DFT results

| formula | space group | system | method | calculated band gap [eV] | expt. |
|---|---|---|---|---|---|
| ordered GaBr1.5I1.5 | P-6 | at 3 gigapascals | HSE06+D3(BJ) | 2.94 | - |
| Ag2 Cd1 S2 Se2 Si1 | C2 | uniaxial strain ε = -1.6% along [010] | r2SCAN+D3(BJ) | 1.09 | - |
| Au3 Ga4 Mg2 Sr2 Zn1 | Cm | - | MS-B86bl | 0.00 | - |
| Cs1 F6 Li1 Zr1 | P312 | (0001) in-plane biaxial strain of +1.5% | SG4 | 7.03 | - |
| delafossite AgAlO2 | R-3m | +1.5% uniaxial strain along [11-20] | HLE16 | 2.33 | unstrained AgAlO2 (3-layer polytype, R-3m): band gap 3.2 eV (powder, diffuse reflectance) |
| Be1 Cd1 Pb2 Te4 | P3m1 | - | r2SCAN+rVV10 | 0.60 | - |
| As2 Cr1 Se6 | R3 | (0001) in-plane biaxial strain of +0.8% | rev-vdW-DF2 | 0.00 | - |
| Pt4AgZn3 | I4/mmm | - | rMS-RPBEl | 0.00 | - |
| ordered TaTe1.25S0.75 | Cm | - | r²SCAN | 0.00 | - |
| F6 H8 P2 Ti1 | P-3m1 | - | HSE06+D3 | 7.14 | - |
| Sb2 Se1 Te1 Ti2 | Imm2 | at 0.5 gigapascals | r²SCAN | 0.00 | - |
| Pd1 Pt2 Ta1 | Pmmn | - | WC | 0.00 | - |